Calculated properties

When Ge3P4 (P-43m) is calculated with PBEsol+D3, the formation energy is 0.00 eV/atom. We ran PBEsol on Fe2PdPtTe8 (C2/m) (+1% biaxial strain in the (001) plane) and found that its density of states within about 0.4 eV of the Fermi level is 0.731 states/eV per atom, its spin polarisation near the Fermi level is -39.35 %, its largest spin moment on one atom is 1.014 μB, its energy relative to the unstrained cell is 1.115 meV/atom and its mean in-plane stress, positive in tension is 0.867 GPa. When Mn2Pd3Ag4Au2 (C2/m) (FM) is calculated with AM05, the density of states within about 0.4 eV of the Fermi level is 0.395 states/eV per atom, the spin polarisation near the Fermi level is -24.97 % and the largest spin moment on one atom is 3.978 μB. Measurements on C2H5NO2 (P31) find an optical gap of 4.86 eV (UV-vis transmission). We ran r²SCAN+D3(BJ) on γ-glycine (C2H5NO2) (P3_1) and found that its calculated smallest direct gap is 5.612 eV. When K5H4Br (R-3m) is calculated with PET-MAD-S 1.6 (machine-learned potential), the bulk modulus is 14 GPa. When AlGaV2O8 (Cm) is calculated with r2SCAN, the density is 4.112 g/cm³, the mean distance to the nearest neighbour is 1.771 Å, the lattice constant a is 11.86 Å, the lattice constant b is 3.621 Å, the lattice constant c is 6.447 Å and the β of the conventional cell is 107.6 °. When Pb2MnNSb (P4/mmm) is calculated with PBEsol (remark: not the ground state), the calculated band gap is 0.00 eV. In experiments on C5FeO5 (C2/c) at ambient pressure, the volume is 16.01 Å³/atom (diffraction). When C5FeO5 (C2/c) (P = 0.5 GPa) is calculated with PET-OMat-S+D3(BJ) (machine-learned potential), the volume is 14.9 Å³/atom. We ran PBEsol+DMFT on YZr2Co4Zn (R-3m) and found that its calculated band gap is 0.00 eV. When C22H15F2O6P (P1) is calculated with PBEsol+D3(BJ) (remark: doubtful: it includes the strain energy of another functional's geometry), the formation energy is -0.29 eV/atom. We ran r²SCAN+rVV10 on Si4H8N2S2 (C2/c) and found that its volume is 13.8 Å³/atom. We ran r2SCAN on Nb7Ge (I4/mmm) (under uniaxial strain of +1.5% in the [110] direction) and found that its calculated band gap is 0.00 eV. We ran HSE06 on Ta6GaSi (P-6m2) and found that its calculated band gap is 0.00 eV. When ZrTiN2 (Cm) is calculated with HSE06, the calculated band gap is 0.00 eV. We ran SG4 on Na3AuS2 (R32) and found that its formation energy is -0.61 eV/atom. When Bi3GaS3Te3 (Pm) ((001) plane strained biaxially by +2.4%) is calculated with GW (G₀W₀@r²SCAN), the calculated band gap is 1.10 eV.